Computed values

1. intermetallic PtAuBi₃ (P2₁/m): GGA-PBEsol average volume per atom 25.3 Å3/atom
2. YPd2Ge2 (I4/mmm), +0.5% uniaxial strain along [100]: r²SCAN c 10.09 Å, mass per unit volume 8.137 g/cm³, mean nearest-neighbour (NN) spacing 2.617 Å, minimum distance from Y to its nearest neighbors 3.242 Å, first-shell Y bond distance (max.) 3.307 Å, average Poisson strain -0.145 %
3. Si₃GeSn₂ (P3m1): GFN1-xTB (tight binding) bulk modulus K 67 GPa
4. TaPO5 (P4/nmm): r²SCAN calculated bandgap energy 4.41 eV
5. intermetallic Mn₅Cu (Cmmm): r²SCAN (remark: doubtful: the cell isn't fully relaxed) N(E) within ~0.2 eV of E_F 0.794 states/eV per atom, spin polarization ratio near the Fermi energy -56.68 %, maximum site-projected spin moment 3.804 μ_B
6. HfZrCS (P63mc): GGA-PBEsol bulk modulus K 186 GPa
7. TaVW2 (P2/m), on the lattice of TaNbW2: r²SCAN calculated bandgap energy 0.00 eV
8. cesium rubidium selenide (CsRbSe₂) (Pmc2₁): r²SCAN+D3(BJ) conduction-band effective mass 1.18 m₀
9. intermetallic BaIn₂Ga₂ (I4/mmm), at 6 GPa: HSE calculated bandgap energy 0.00 eV
10. AgGaTe2 (I-42d): GGA-PBEsol calculated minimum direct band gap 0.258 eV; vs measured: band gap 1.32 eV
11. chromium tetraboride (Immm), +1.6% biaxial (001) strain at constant perpendicular cell length: r²SCAN N(E) within ~0.2 eV of E_F 0.124 states/eV per atom, strain energy 7.622 meV/atom, half-trace of the in-plane stress tensor (compression negative) 9.917 GPa
12. CsCl-type LiPd, +3% biaxial strain parallel to (111): PET-MAD-S 1.6 (machine-learned potential) strain energy 10.29 meV/atom, half-trace of the in-plane stress tensor (compression negative) 4.148 GPa